First-principles data

monoclinic ordered Al₀.₄In₀.₂Ga₀.₄As (space group #8) by HSE06 → theoretical band gap Eg 1.53 eV
SrCO3 (space group R3m), -0.75% uniaxial strain along [0001] by PBE0-1/3 → theoretical band gap Eg 7.91 eV
Li2MgZnH6 (space group R3) by HISS → theoretical band gap Eg 4.10 eV
orthorhombic Zr₂Nb₂CoIrSi₄ (space group #21) by HSE12s → theoretical band gap Eg 0.00 eV
10H-zinc monosulfide, +1.5% (11-20) biaxial strain by HSE06 → theoretical band gap Eg 3.21 eV [measured: unstrained ZnS (phase not stated): band gap 3.6 eV (bulk)]
cubic BaSrPb (space group #216) by HSE06 → theoretical band gap Eg 0.47 eV
Ag2CO3 (space group P21/m) by HSE06 → theoretical band gap Eg 1.90 eV [measured: band gap 2.5 eV (monoclinic)]
rhombohedral RbAuF₆ (space group #166), in the unit cell of CsAuF₆ by CAM-B3LYP → theoretical band gap Eg 8.06 eV
rhombohedral ErTlSe₂ (space group #166) by PBEsol → theoretical band gap Eg 0.00 eV
monoclinic ordered AlSb₀.₆As₀.₄ (space group #8), +2.25% (001) biaxial strain by rVV10 → theoretical band gap Eg 0.98 eV
GaIn3As4 (space group P2/m), at 6 GPa by HSE06 → theoretical band gap Eg 0.00 eV [measured: GaIn3As4 (alloy, F-43m) at ambient pressure: band gap 0.57 eV (13 K, photoluminescence)]
trigonal CaBeZnTe₃ (space group #156) by rSCAN → theoretical band gap Eg 1.88 eV